Calculated properties

Task: estimate the r²SCAN+D3(BJ) result for hexagonal GaS (-1.5% [11-20] uniaxial strain).
Answer: calculated direct band gap 2.377 eV
In experiments on unstrained GaS (P63/mmc), the smallest direct gap is 2.79 eV (powder, diffuse reflectance).

Q: What does TM give for CsAlAsH (P3m1, no. 156) (biaxially strained by +0.8% in the (0001) plane)?
A: The directionally averaged hole effective mass (harmonic mean) is 1.131 m_0, the energy difference ΔE with respect to the unstrained lattice is 0.793 meV/atom and the average in-plane normal stress (+ tensile, − compressive) is 0.685 GPa.

Q: What does r2SCAN meta-GGA give for NiRh3Co4 (P4mm) (-2.25% uniaxial strain along [110], other dimensions held)?
A: The net magnetization is 1.25 Bohr magnetons per atom.

Task: estimate the SOGGA11 result for GaBr2 (C2/m) (at 6 GPa).
Answer: directionally averaged hole effective mass (harmonic mean) 0.670 m_0 and median optical excitation energy 6.638 eV

Q: What does SevenNet-l3i5 (machine-learned potential) give for RuCoSi (P4/nmm)?
A: The B_0 is 153 GPa.

Q: What does DFT (PBEsol) give for GeSi2O6 (C222, no. 21) (biaxially strained by -1.6% in the (001) plane)?
A: The energy difference ΔE with respect to the unstrained lattice is 2.757 meV/atom and the average in-plane normal stress (+ tensile, − compressive) is -1.735 GPa.

Task: estimate the DFT (PBEsol) result for SrTiO3 (Imma, no. 74).
Answer: electron band mass 0.58 m_0
As measured, SrTiO3 (phase not stated) has an electron mass of 5.1 m_e (7.5e+19 carriers per cm³, 4.2 K, density-of-states, all ellipsoids, n-type hydrogen-reduced, magnetic susceptibility).

Q: What does PBEsol0 give for ordered Bi2Te2Se0.5S0.5 (P2/m, no. 10) ([010] axis strained by -2.25%, remaining dimensions unchanged)?
A: The calculated direct band gap is 1.376 eV.

Task: estimate the mBEEF result for Mn2N (P-31m) (spins up-up-down).
Answer: net magnetization 0.54 Bohr magnetons per atom

Task: estimate the r²SCAN+D3(BJ) result for ordered PtS1.5Te0.5 (C2/m, no. 12).
Answer: E_f -0.45 eV atom⁻¹

Task: estimate the HSE06 hybrid DFT result for BaSrY2O5 (P-1) (+1.5% biaxial strain in the (001) plane, other dimensions held).
Answer: calculated band gap E_g 4.61 eV

Task: estimate the HSE06 hybrid DFT result for Rb3Cs3Cd6AsP5 (P31m, no. 157) (-1.5% [1-100] uniaxial strain).
Answer: average lateral strain 0.364 %

Q: What does WC give for LuAlB2O6 (R-3)?
A: The atomic volume is 9.5 Å³/atom.

Q: What does optB88-vdW give for Nb4Mo8IrRh3 (Cm, no. 8)?
A: The N(E) within ~0.4 eV of E_F is 1.112 states/eV per atom.

Q: What does DFT (PBEsol) give for CdGeZn2O4 (P2/m)?
A: The atomic volume is 11.2 Å³/atom.

Task: estimate the DFT (PBEsol) result for Mn2InN (P63/mmc, no. 194) (remark: not the ground state).
Answer: E_f -0.18 eV atom⁻¹

Q: What does MACE-MPA-0 (machine-learned potential) give for Sc2Mn2Ga2C (C2/m, no. 12) (biaxially strained by -1.6% in the (001) plane)?
A: The atomic volume is 14.4 Å³/atom.

Task: estimate the HSE06 hybrid DFT result for Cs2PbTe2 (Ibam, no. 72) (biaxially strained by +2.4% in the (001) plane).
Answer: longest Te–X distance (X = first-shell neighbor) 3.165 Å and relative change in the (001) interplanar spacing -1.610 %

Task: estimate the r²SCAN+rVV10 result for C10H10Br2N2Pd (C2/m, no. 12) (biaxially strained by -2% in the (100) plane) (remark: doubtful).
Answer: directionally averaged hole effective mass (harmonic mean) 3.150 m_0

Task: estimate the LAK result for AlB2-type TiB2.
Answer: calculated band gap E_g 0.00 eV
In the lab, it shows a band gap of 0 eV (a metal, no gap).

Q: What does HSE06 hybrid DFT give for AcFeO6Br (P312, no. 149) (in the AcFeO6I lattice) (remark: doubtful)?
A: The calculated band gap E_g is 1.09 eV.

Q: What does OFR2 give for KPrS2 (R-3m, no. 166)?
A: The net magnetization is 0.50 Bohr magnetons per atom.

Task: estimate the r²SCAN+D3(BJ) result for C6H3I2NSe3 (P-1, no. 2) (remark: doubtful).
Answer: directionally averaged hole effective mass (harmonic mean) 1.765 m_0

Q: What does sX-LDA give for CaSbNO2 (I4/mcm)?
A: The electron band mass is 0.27 m_0.

Q: What does HSEsol give for LaP2 (Fm-3m)?
A: The calculated band gap E_g is 0.00 eV.

Task: estimate the DFT (PBEsol) result for Sc3Rh2Ag3 (P-62m, no. 189) (in the Sc3Co2Ag3 lattice).
Answer: N(E) within ~0.2 eV of E_F 0.523 states/eV per atom

Task: estimate the HSE06 hybrid DFT result for K2Ag (P6/mmm, no. 191).
Answer: N(E) within ~0.2 eV of E_F 0.349 states/eV per atom and average electron speed at the Fermi level 8.019 10⁵ m/s

Q: What does DFT-LDA give for IrPtGe2Si2 (R-3m, no. 166)?
A: The N(E) within ~0.2 eV of E_F is 0.216 states/eV per atom.

Q: What does DFT (PBEsol) give for MoPt4 (I4/m) (+2.4% biaxial strain in the (001) plane, other dimensions held)?
A: The N(E) within ~0.2 eV of E_F is 0.964 states/eV per atom, the energy difference ΔE with respect to the unstrained lattice is 32.36 meV/atom and the average in-plane normal stress (+ tensile, − compressive) is 13.60 GPa.

Q: What does PBEsol+DMFT give for ordered Mo1.5W1.5Si (R32, no. 155) (biaxially strained by -1% in the (0001) plane)?
A: The largest persistent d-electron local moment in the paramagnet is 0.073 μB, the largest instantaneous d-shell moment m_inst is 1.717 μB and the quasiparticle mass renormalization is 1.046.

Task: estimate the HSE06+D3 result for CTe2 (Pbcn, no. 60).
Answer: longest Te–X distance (X = first-shell neighbor) 1.896 Å

Task: estimate the PET-OMat-S (machine-learned potential) result for Ir2Co7Ni (P3m1) (remark: without LO-TO splitting).
Answer: top zone-centre optical mode 287 cm⁻¹